trigonal Ti$_2$V$_2$Cu$_3$ (P3m1, trigonal) / HSE06 / volume: 14 A^3/atom
cubic Co$_2$MgSi (Fm$\bar{3}$m, cubic) / PBEsol / volume: 11 A^3/atom
orthorhombic CrMoAs$_2$ (Pmc2$_1$, orthorhombic), at 12 GPa / r2SCAN / volume: 14 A^3/atom
orthorhombic ordered In$_{0.25}$Al$_{0.75}$As$_{0.25}$Sb$_{0.75}$ (Amm2, orthorhombic) / TM / volume: 29 A^3/atom
RhNiAl2 (Fm-3m) / rSCAN / volume: 13 A^3/atom
hexagonal Ba$_4$Ir$_2$AuZn (P$\bar{6}$m2, hexagonal) / SevenNet-0 (machine-learned potential) / volume: 39 A^3/atom
Ca2Sb2O7 (P21) / MACE-MPA-0 (machine-learned potential) / volume: 13 A^3/atom [experiment: Ca2Sb2O7 (Fd-3m): volume = 12.27 Å³/atom (diffraction)]
triclinic ordered LiIn$_{0.5}$Al$_{0.5}$Se$_{0.75}$S$_{1.25}$ (P1, triclinic), -0.5% biaxial strain in the (100) plane / PBEsol / volume: 22 A^3/atom
monoclinic Ca$_2$BiNbO$_6$ (C2/m, monoclinic), -1% uniaxial strain along [010] / HSE06 / volume: 14 A^3/atom
Pt3Ni3GeSi2 (I-4m2), at 6 GPa / r2SCAN / volume: 14 A^3/atom
triclinic HfPtSe$_4$ (P$\bar{1}$, triclinic) / MACE-MPA-0+D3(BJ) (machine-learned potential) / volume: 23 A^3/atom
rhombohedral Mg$_4$PdAg$_2$ (R$\bar{3}$m, rhombohedral) / PET-OMat-S (machine-learned potential) / volume: 20 A^3/atom
monoclinic TaW$_2$Mo$_8$ (C2/m, monoclinic) / r²SCAN+rVV10 / volume: 16 A^3/atom
tetragonal AgSc$_4$AlSe$_8$ (P$\bar{4}$2m, tetragonal), +1.2% uniaxial strain along [100] / HSE06 / volume: 30 A^3/atom
Mn5Pt4Au (P4/mmm), no spin / r2SCAN / volume: 13 A^3/atom
SrCd2As2 (P-3m1) / LDA / volume: 24 A^3/atom
trigonal B$_2$PSb (P3m1, trigonal) / PET-MAD-S 1.6 (machine-learned potential) / volume: 15 A^3/atom
tetragonal Mn$_8$Sn (I4/mmm, tetragonal) / PET-OMat-S (machine-learned potential) / volume: 12 A^3/atom
tetragonal Pt$_4$NiHg (P4/mmm, tetragonal) / PBEsol / volume: 15 A^3/atom
cubic YTiF$_6$ (Fm$\bar{3}$m, cubic), -0.5% biaxial strain in the (110) plane / PET-OMat-S (machine-learned potential) / volume: 18 A^3/atom
Ta4V6GeSi (P-3m1) / PET-OMat-S (machine-learned potential) / volume: 15 A^3/atom
Sr3VN3 (Cmcm) / PBEsol / volume: 18 A^3/atom
Ga2Se3S2 (Cm) / r2SCAN / volume: 24 A^3/atom
rhombohedral MgLa$_2$SnO$_6$ (R$\bar{3}$, rhombohedral) / SCAN / volume: 13 A^3/atom
monoclinic SrPt$_4$Sb$_6$ (C2/c, monoclinic) / MACE-MPA-0 (machine-learned potential) / volume: 25 A^3/atom
tetragonal PbSnMgSe$_3$ (I4mm, tetragonal) / PBEsol / volume: 26 A^3/atom
trigonal Y$_3$TiSn$_2$N$_2$ (P3m1, trigonal) / r²SCAN+SOC / volume: 19 A^3/atom
cubic Ba$_2$SnTiO$_6$ (Fm$\bar{3}$m, cubic), -3% uniaxial strain along [110] / PET-MAD-S 1.6 (machine-learned potential) / volume: 13 A^3/atom
orthorhombic Mn$_4$CoGe (Cmmm, orthorhombic) / MACE-MPA-0 (machine-learned potential) / volume: 11 A^3/atom
21R-SiC (R3m) / EDIP (force field) / volume: 10 A^3/atom [experiment: SiC (P3m1): volume = 10.34 Å³/atom (diffraction)]
orthorhombic Sn$_2$BiSbSe$_5$ (Cmc2$_1$, orthorhombic) / PET-OMat-S (machine-learned potential) / volume: 31 A^3/atom
tetragonal Sc$_2$Ti$_2$CdSb (I4mm, tetragonal) / SevenNet-l3i5 (machine-learned potential) / volume: 21 A^3/atom